Simulation summary

NaBa4Ru3O12 (P63mc); r²SCAN (remark: without LO-TO splitting); top zone-centre optical mode 781 cm-1
orthorhombic Cr₃B₄ (Immm); r²SCAN (remark: without LO-TO splitting); top zone-centre optical mode 928 cm-1
layered LiCrO₂; r2SCAN+U (remark: without LO-TO splitting); top zone-centre optical mode 597 cm-1; vs observed: highest zone-centre phonon 589 cm⁻¹ (powder, Raman scattering at ambient conditions)
monoclinic BiMgO₃ (P2₁/c); r²SCAN (remark: has imaginary modes; without LO-TO splitting); top zone-centre optical mode 618 cm-1
monoclinic MgMnTi(PO₄)₃ (Cc); PBEsol+U (remark: without LO-TO splitting); top zone-centre optical mode 1186 cm-1
monoclinic BaYFe₄O₇ (C2); r2SCAN+U (remark: has imaginary modes; without LO-TO splitting); top zone-centre optical mode 640 cm-1
triclinic NaCu(IO₃)₃ (P-1); r²SCAN (remark: without LO-TO splitting); top zone-centre optical mode 826 cm-1
LaCuO3 (R-3c); r²SCAN (remark: without LO-TO splitting); top zone-centre optical mode 599 cm-1